Calculated properties

Q: What does mBEEF give for scheelite-type barium tungstate in I4_1/a, #88 (uniaxial strain ε = -1.2% along [001])?
A: The atomic volume is 17 Å^3/atom.

Task: estimate the LDA result for BiAsTe in Pnma, #62 (remark: doubtful: it includes the strain energy of another functional's geometry).
Answer: heat of formation 0.0 eV/atom

Task: estimate the MACE-MPA-0 (machine-learned potential) result for C10H6P4O4 in Fmmm, #69 (remark: doubtful: it includes the strain energy of another functional's geometry).
Answer: heat of formation -0.3 eV/atom

Task: estimate the HISS result for YbPd3B in Pm-3m.
Answer: atomic volume 16 Å^3/atom
Measurements on YbPd3B (Pm-3m) find a volume of 13.66 Å³/atom (diffraction).